| compound | space group | system | lab value | theory | remark | result |
|---|---|---|---|---|---|---|
| HgAl2C2 | P-3m1 | - | - | DFT-LDA | - | density of states within about 0.2 eV of the Fermi level 0.108 states/eV per atom |
| K2NiF6 | Fm-3m | - | - | r2SCAN meta-GGA | - | volume 14.3 Å³ per atom |
| AgAl | P-3m1 | - | AgAl (R-3m): volume = 17.18 Å³/atom (diffraction) | SevenNet-l3i5 (machine-learned potential) | - | volume 17.0 Å³ per atom |
| InAlP2 | P3m1 | - | - | GGA-PBE | - | formation energy -0.40 eV per atom |
| B3 AlP | - | +1% biaxial strain in the (001) plane | - | revPBE+D3 | doubtful: the result may have an error that comes from the set-up or the analysis | electron effective mass 0.35 electron masses |
| Ca6As2PI3 | C2/m | - | - | GGA-PBEsol | - | computed band gap 1.40 eV |
| cubic Cs2AgBiBr6 | - | - | Cs2AgBiBr6 (Fm-3m): smallest direct gap = 2.5 eV (film, optical absorption) | GGA-PBEsol | - | computed smallest direct gap 2.200 eV |
| wurtzite MgTe | - | - | band gap = 3.49 eV (β, wurtzite, direct) | GGA-PBEsol | - | computed band gap 2.39 eV |
| cassiterite (SnO2) | - | started as Pnnm | band gap = 3.6 eV (300 K, optical) | HSE06 hybrid DFT | - | computed smallest direct gap 2.728 eV |
| fcc Ir | - | +3% biaxial strain in the (001) plane | unstrained Ir (Fm-3m): volume = 14.15 Å³/atom (diffraction) | GFN1-xTB (tight binding) | - | volume 15.8 Å³ per atom |
| bcc Nb | - | at 3 GPa | - | r2SCAN meta-GGA | - | density of states within about 0.2 eV of the Fermi level 1.433 states/eV per atom; mean Fermi velocity 5.932 10⁵ m/s |
| hcp Cd | P63/mmc | +0.75% biaxial strain in the (10-10) plane | unstrained Cd (hcp, P63/mmc): resistivity = 6.8 μΩ cm (293 K) | GGA-PBEsol | - | phonon-limited resistivity at 300 K 8.9 μΩ cm |
| fluorite-type CoSi2 | Fm-3m | +1% uniaxial strain along [110] | unstrained CoSi2 (Fm-3m): volume = 12.87 Å³/atom (diffraction) | PET-MAD-S 1.6 (machine-learned potential) | - | volume 12.5 Å³ per atom |
| SrAlGeH | P3m1 | -1% biaxial strain in the (0001) plane | - | HSE06@PBE | - | computed smallest direct gap 1.868 eV |
| MgZnSe2 | R-3m | - | - | PET-MAD-S 1.6 (machine-learned potential) | - | elastic constant C44 29.59 GPa; Poisson's ratio (Hill average) 0.307; longitudinal speed of sound in a polycrystal 4.671 km/s; transverse speed of sound in a polycrystal 2.466 km/s; elastic Debye temperature 303.7 K |
| LuHg | Pm-3m | on the lattice of LuAu | - | GGA-PBEsol | - | density of states within about 0.2 eV of the Fermi level 0.769 states/eV per atom; mean Fermi velocity 4.688 10⁵ m/s |
| AgIr | P4/mmm | - | - | DFT-LDA | - | density of states within about 0.4 eV of the Fermi level 1.305 states/eV per atom; largest spin moment on one atom 0.000 μB |
| TiRuAl2 | F-43m | - | - | SevenNet-0 (machine-learned potential) | - | volume 14.7 Å³ per atom |
| defect chalcopyrite ZnGa2Se4 | I-4 | - | - | GGA-PBE | - | electron effective mass 0.13 electron masses |
| Nb3Ga | Pm-3n | on the lattice of Mo3Ga | - | GGA-PBEsol | - | density of states within about 0.2 eV of the Fermi level 1.164 states/eV per atom |
| CdSe | P6_3/mmc | - | CdSe (P63mc): Debye temperature = 182 K | GGA-PBEsol | - | elastic Debye temperature 164.1 K |
| TaSiAs | P4/nmm | - | - | PET-OMAD-S (machine-learned potential) | - | elastic constant C44 99.27 GPa; Poisson's ratio (Hill average) 0.256; longitudinal speed of sound in a polycrystal 5.393 km/s; transverse speed of sound in a polycrystal 3.090 km/s; elastic Debye temperature 406.9 K |
| A15 Mo3Al | - | - | - | AM05 | - | density of states within about 0.2 eV of the Fermi level 0.420 states/eV per atom |
| CdIn2Se4 | I-4 | on the lattice of CdGa2Se4 | unstrained CdIn2Se4 (β, I-4): smallest direct gap = 1.49 eV (absorption edge) | PBE0 | - | computed smallest direct gap 2.394 eV |